Simulation summary

Nb2Ni4Al3Ge3 [I4/mmm, no. 139], 5 GPa by r2SCAN meta-GGA (remark: without LO-TO splitting) → top zone-centre optical mode 350 cm⁻¹
Ag2ZrTeO6 [R3, no. 146] by GGA-PBEsol (remark: doubtful) → total (electronic + ionic) dielectric constant 14.2
ordered Mg2Si0.5Ge0.5 [R-3m, no. 166] by HSE06 hybrid DFT → theoretical band gap 0.55 eV
MgCd3S2TeSe [Cm] by r2SCAN meta-GGA → mean nearest-neighbour (NN) distance of selenium for a coordination number of 4 2.627 Å, mean nearest-neighbour (NN) distance of tellurium for a coordination number of 4 2.782 Å
In4Sb3P [Cm], on the lattice of In4As3P by r2SCAN meta-GGA → theoretical band gap 0.54 eV
BaEu4Cd [P4/mmm], on the lattice of BaEu4Y by GGA-PBEsol → average nearest-neighbor distance 3.574 Å, mean Cd-site bond distance (CN = 12) 3.489 Å
B3N2P [Imm2, no. 44], under biaxial strain of -0.5% in the (100) plane by HSE12s → theoretical band gap 1.67 eV
Ca2Mg4Pd3Pt [Amm2, no. 38] by GGA-PBEsol → formation energy -0.58 eV per atom
RbNaBe2P2 [P4mm] by GGA-PBEsol → elastic tensor component C33 23.83 GPa, elastic tensor component C44 8.84 GPa, Poisson's ratio (Hill) 0.231, longitudinal sound velocity vl (polycrystalline) 4.406 km/s, transverse elastic wave velocity in the polycrystal 2.605 km/s, Debye temperature (elastic) 319.6 K
PbBr2 (plumbous bromide) [P42/mnm, no. 136] by DFT-LDA → theoretical band gap 2.38 eV; vs lab value: PbBr2 (Pnma): band gap = 4.1 eV (8 K, two-photon excitation spectroscopy)
V3Sn [P4/mmm, no. 123] by GGA-PBEsol → theoretical band gap 0.00 eV; vs lab value: V3Sn (A15, Pm-3n): band gap = 0 eV (a metal, no gap)
MgIrCu2 [P4/mmm] by HSE06 hybrid DFT → theoretical band gap 0.00 eV